Computed values

Within HSE06, rock-salt yttrium nitride (space group Fm-3m) is found to have a theoretical direct gap E_g,dir of 1.608 eV. Measurements on it find a smallest direct gap of 1.45 eV (powder, optical absorption edge).
Within PBEsol, WMoB4 (space group R-3m) ((10-10)-plane biaxial strain: +1.5%, cell clamped out of plane) is found to have a N(E) within ~0.4 eV of E_F of 0.295 states/eV per atom, an energy relative to the unstrained structure of 9.740 meV per atom and an average in-plane normal stress (+ tensile, − compressive) of 11.84 GPa.
CoZnOTe (space group P3m1) was studied in CHGNet 0.3.0 (machine-learned potential), where its G_H equals 8.29 GPa, its aggregate Young's modulus Y (VRH) equals 23.31 GPa, its elastic tensor component C11 equals 47.07 GPa, its elastic tensor component C12 equals 26.69 GPa, its elastic tensor component C13 equals 41.54 GPa and its elastic tensor component C33 equals 100.9 GPa.
Mn2Cu3 (space group C2/m) ((001) biaxial strain, ε = +3%) was studied in MACE-MPA-0 (machine-learned potential), where its energy relative to the unstrained structure equals 7.009 meV per atom and its average in-plane normal stress (+ tensile, − compressive) equals 2.428 GPa.
Within GW (G0W0@PBE), YTaO4 (yttrium tantalate) (space group P-4m2) (at a pressure of 4 GPa) is found to have a theoretical direct gap E_g,dir of 4.255 eV. Experimentally, YTaO4 (C2/c) at ambient pressure has a band gap of 5.0 eV (transmittance).
In3GaSe3S (space group P3m1) was studied in r2SCAN+rVV10, where its wavenumber of the lowest-lying optical phonon at the Brillouin zone centre (negative if imaginary) equals 18.68 cm⁻¹.
V3Mn3Sn2 (space group P-6m2) (+1.6% biaxial strain in the (0001) plane) was studied in WC, where its theoretical band-gap energy equals 0.0 eV.
Within LDA, AgAuRe2O8 (space group I-4) is found to have an effective mass of electrons of 0.77 m_0.
Within r²SCAN, W2SeO9 (space group P4/mmm) (at a pressure of 1.5 GPa) (remark: doubtful) is found to have a N(E) within ~0.4 eV of E_F of 0.278 states/eV per atom.
Within HSE06, HfTi2NbO8 (space group Imm2) is found to have a largest local magnetic moment (spin contribution) of 0.454 μB.
Li2GeTeO6 (space group R3) was studied in PBE, where its theoretical direct gap E_g,dir equals 1.855 eV. In the lab, it shows a band gap of 4.65 eV (powder, diffuse reflectance).
TaNbW2 (space group P2/m) was studied in PET-MAD-S 1.6 (machine-learned potential), where its mean atomic volume equals 17 Å³/atom.